Calculated properties

| compound | symmetry | system | functional | remark | result | observed |
|---|---|---|---|---|---|---|
| PdZrF6 | R-3 | - | r2SCANh | - | calculated minimum vertical gap between the valence and conduction bands 3.99 eV; density 4.10 g cm⁻³; formation energy ΔEcp relative to the most competing phases 33 meV per atom | - |
| Na2O | Fm-3m | - | r2SCAN+U, quasi-harmonic to first order | - | r2SCAN+U mean linear CTE at room temperature 26.0 10⁻⁶/K; Grüneisen γ (r²SCAN+U, 300 K) 1.49; r2SCAN+U thermal pressure coefficient at room temperature 3.90 MPa/K | - |
| LaMoO3 | Pnma | - | Boltzmann equation in r2SCAN+U | without scattering by spins | maximum-to-minimum directional phonon thermal conductivity ratio at room temperature from r²SCAN+U 1.07; smallest principal value of the r2SCAN+U lattice thermal conductivity tensor at room temperature 4.98 W/(m K); average lattice thermal conductivity at room temperature from the Boltzmann transport equation with r2SCAN+U 5.21 W/(m K) | - |
| ordered Mg0.5Zn0.5O | Pmc2_1 | - | the Bethe-Salpeter equation (on r2SCAN's bands) | - | lowest singlet exciton binding energy from the Bethe–Salpeter equation 0.356 eV; energy of the first bright exciton relative to the lowest singlet exciton 0.000 meV; energy spacing from the lowest singlet exciton (S1) to the first nondark one 0.000 meV; total oscillator strength f_tot of the first bright exciton 0.63 per nm³; polarization-maximized oscillator strength of the lowest bright excitonic transition 1.9 per nm³; energy of the lowest singlet exciton relative to the lowest triplet 35.4 meV | - |
| fluorite-type PtGa2 | Fm-3m | (111) surface | r²SCAN | - | electron work function 4.33 eV | - |
| CdInSbTe | R3m | - | AMSET (on r2SCAN's bands) | - | photodiode electron mobility μn 6697.0 cm² V⁻¹ s⁻¹; hole mobility in the photodiode 294.9 cm² V⁻¹ s⁻¹ | - |
| Fe5CoGa2 | Pbam | - | r²SCAN | - | modulus of elasticity in shear 71 GPa; tensile modulus 185 GPa | - |
| Cr3GaC2 | P6_3/mmc | (10-10) facet | r²SCAN | - | electron work function 4.41 eV | - |
| delafossite AgScO2 | R-3m | - | r²SCAN | - | lattice thermal conductivity along the a axis at room temperature from the Boltzmann transport equation with r2SCAN 21.19 W/(m K); lattice contribution to the thermal conductivity along b at room temperature (Boltzmann transport, r2SCAN meta-GGA) 21.19 W/(m K); c-axis κ_lat at room temperature from first-principles Boltzmann transport (r²SCAN) 28.92 W/(m K); phonon mean free path at which the normalized cumulative κL reaches 0.5 (BTE with r2SCAN, T = 300 K) 45.7 nm; κL (avg., isotopically pure, 300 K, r2SCAN-BTE) 23.91 W/(m K); r2SCAN BTE 4ph share of heat-carrying phonon scattering at room temperature 16.0 % | - |
| Y3InO6 | Pnnm | - | r²SCAN | - | lattice thermal conductivity along the a axis at room temperature from the Boltzmann transport equation with r2SCAN 1.99 W/(m K); lattice contribution to the thermal conductivity along b at room temperature (Boltzmann transport, r2SCAN meta-GGA) 2.37 W/(m K); c-axis κ_lat at room temperature from first-principles Boltzmann transport (r²SCAN) 7.23 W/(m K); phonon mean free path at which the normalized cumulative κL reaches 0.5 (BTE with r2SCAN, T = 300 K) 7.2 nm; κL (avg., isotopically pure, 300 K, r2SCAN-BTE) 3.87 W/(m K); r2SCAN BTE 4ph share of heat-carrying phonon scattering at room temperature 10.0 % | - |
| Hf4CoN2 | Cmcm | - | r²SCAN | - | atomic volume 14.4 Å^3/atom | - |
| YSb3Se6 | P21/m | - | r2SCAN+rVV10 with the gap of HSE06, with independent particles | - | highest principal refractive index n_max (λ → ∞) 3.52; single-oscillator energy E0 3.3 eV | - |
| InGeTe3 | R-3 | temperature: 300 | Boltzmann equation in r2SCAN+rVV10 | - | lattice thermal conductivity (κxx + κyy + κzz)/3 at room temperature (r2SCAN, BTE) 1.72 W/(m K); smallest principal value of the lattice thermal conductivity tensor at room temperature from the Boltzmann transport equation with r²SCAN 0.70 W/(m K); highest-to-lowest directional ratio of lattice thermal conductivity κl at room temperature obtained by solving the BTE with r2SCAN force constants 3.19; mean relative phonon linewidth at room temperature (dispersion-corrected r2SCAN) 2.6 %; off-diagonal share of the phonon thermal conductivity at room temperature (r2SCAN including dispersion interactions) 5.98 % | thermal conductivity = 0.78 W/(m K) (polycrystal, 295 K, laser flash with Dulong-Petit heat capacity) |
| Sc3AlB4 | Pmmm | - | GGA-PBEsol | - | modulus of elasticity in shear 139 GPa; tensile modulus 319 GPa | - |
| HfNiBi | F-43m | - | r2SCAN+rVV10 | - | bulk modulus B0 121 GPa | - |
| CaLaMnNbO6 | P2_1 | - | HSE | - | calculated VBM–CBM gap 3.40 eV | - |
| Ba4P | R-3m | - | r²SCAN | - | density 3.31 g cm⁻³; cohesive energy Ec 2.93 eV/atom; total DOS at the Fermi energy 0.33 per eV per atom | - |
| KNi2Ga9 | P-62m | (11-21) surface, no spin | r²SCAN | - | surface formation energy 0.74 J/m^2 | - |
| LiInSnO4 | Imma | - | r²SCAN | - | lattice thermal conductivity along the most conductive direction at room temperature (BTE, r2SCAN) 10.83 W/(m K) | - |
| Ag2SiSe3 | P2_1/c | - | r²SCAN | - | heat of formation -0.34 eV/atom | - |
| Li3P | P6_3/mmc | - | strained cells' stresses (r2SCAN+rVV10) | - | longitudinal modulus CL as entered in AMSET 91 GPa | - |
| ordered MgSn0.5Ge0.5P2 | I-4 | temperature: 900, carriers: electrons, doping: 19 | AMSET, without screening, in r2SCAN with spin-orbit coupling | - | AMSET-predicted Seebeck coefficient α at 900 K for 10¹⁹ cm⁻³ electron doping -503 μV K⁻¹ | - |
| GaCrO3 | R-3 | temperature: 600 | Boltzmann equation in r2SCAN+U | without scattering by spins | r2SCAN+U direction-averaged lattice thermal conductivity κL at 600 K 7.71 W/(m K); minimum over directions of the lattice thermal conductivity κl at 600 K from Boltzmann transport using r2SCAN with a Hubbard U correction 7.58 W/(m K); ratio of κph along the most conductive direction to that along the least conductive (600 K, Boltzmann equation, r²SCAN+U) 1.05 | - |
| WRu4Ga3 | Im-3m | - | rev-vdW-DF2 | - | heat of formation -0.22 eV/atom | - |